Computed values

Formula	Space group	System	Functional	Remark	Top optical phonon [cm⁻¹]	measured
VSn3S5Se3	Pm	-	r2SCAN+rVV10	without LO-TO splitting	337	-
monoclinic V2TiMoSi4	Pm, No. 6	-	GGA-PBEsol	without LO-TO splitting	465	-
tetragonal CsKSe	P42/mmc, No. 131	-	HSE	without LO-TO splitting	116	-
rhombohedral Sr2AuP	R-3m, No. 166	-	PET-OMat-S (machine-learned potential)	without LO-TO splitting	208	-
orthorhombic HfGe2TiO8	Imm2, No. 44	-	GGA-PBEsol	without LO-TO splitting	823	-
orthorhombic Zr2Fe2Al	Immm, No. 71	-	GGA-PBEsol	without LO-TO splitting	351	-
tetragonal MgNi2Ga	P4/mmm, No. 123	-	GGA-PBEsol	without LO-TO splitting	351	-
trigonal W3MoS2Se6	P3m1, No. 156	under biaxial strain of +1.5% in the (0001) plane, other dimensions fixed	r2SCAN+D3(BJ)	without LO-TO splitting	417	-
orthorhombic Ga6PSb5	Pmm2, No. 25	-	PET-OMat-S (machine-learned potential)	without LO-TO splitting	319	-
tetragonal AgGaZn5	P4/mmm, No. 123	-	MACE-MPA-0 (machine-learned potential)	without LO-TO splitting	160	-
A15 V3Ga	Pm-3n	+3% biaxial strain in the (001) plane	PET-MAD-S 1.6 (machine-learned potential)	without LO-TO splitting	258	-
tetragonal Be2PbSiP4	I-4, No. 82	-	r²SCAN	without LO-TO splitting	605	-
hexagonal AgF	P63/mmc, No. 194	under biaxial strain of +2.4% in the (0001) plane	r²SCAN	without LO-TO splitting	332	-
Hg3S2Se	C2/c	-	rev-vdW-DF2	without LO-TO splitting	320	-
tetragonal Y3ScIr4	P4/mmm, No. 123	-	GGA-PBEsol	without LO-TO splitting	297	-
orthorhombic Sn4CGe3	Amm2, No. 38	-	GGA-PBEsol	without LO-TO splitting	470	-
stannite Cu2ZnSnSe4	-	-	vdW-DF-C09	without LO-TO splitting	225	Cu2ZnSnSe4 (I-4): highest zone-centre phonon = 236 cm⁻¹ (powder, Raman)
rhombohedral In3Al2As3Sb2	R3m, No. 160	under biaxial strain of -1.5% in the (10-10) plane	GGA-PBEsol	without LO-TO splitting	361	-
YNiB2	Amm2	+0.75% uniaxial strain along [100]	HSE	without LO-TO splitting	1035	-
tetragonal SrGaAlTe4	P4/nbm, No. 125	-	PET-OMat-S (machine-learned potential)	without LO-TO splitting	322	-
monoclinic KTl2InBr4	P2/m, No. 10	under biaxial strain of -1.6% in the (100) plane	r²SCAN	without LO-TO splitting	122	-
tetragonal YAgSe2	P-421m, No. 113	-	r²SCAN	without LO-TO splitting	197	-
ScPt2Pb	Fm-3m	-	r²SCAN	without LO-TO splitting	172	-
La2AgIn3	P3m1	-	PET-MAD-S 1.6 (machine-learned potential)	without LO-TO splitting	161	-
rhombohedral LaInS2	R-3m, No. 166	-	GGA-PBEsol	without LO-TO splitting	233	-
β-GaSe	-	-	DFT-LDA	without LO-TO splitting	316	highest zone-centre phonon = 306.4 cm⁻¹ (hexagonal layered (beta), single crystal, Raman scattering)
tetragonal Ga2Se3	I41md, No. 109	under biaxial strain of +2.4% in the (001) plane	GGA-PBEsol	without LO-TO splitting	293	-
trigonal Cs2Sn2PSb	P3m1, No. 156	-	r²SCAN	without LO-TO splitting	256	-
orthorhombic In3SbTe2	Immm, No. 71	1.5 GPa	PET-OMat-S (machine-learned potential)	without LO-TO splitting	117	-
hexagonal Ti3AuN	P63/mmc, No. 194	-	GGA-PBEsol	without LO-TO splitting	800	-
tetragonal VTiCN	P4/nmm, No. 129	-	MACE-MPA-0 (machine-learned potential)	without LO-TO splitting	629	-
tetragonal HgZnTe2	I-42d, No. 122	-	Stillinger-Weber (force field)	without LO-TO splitting	263	-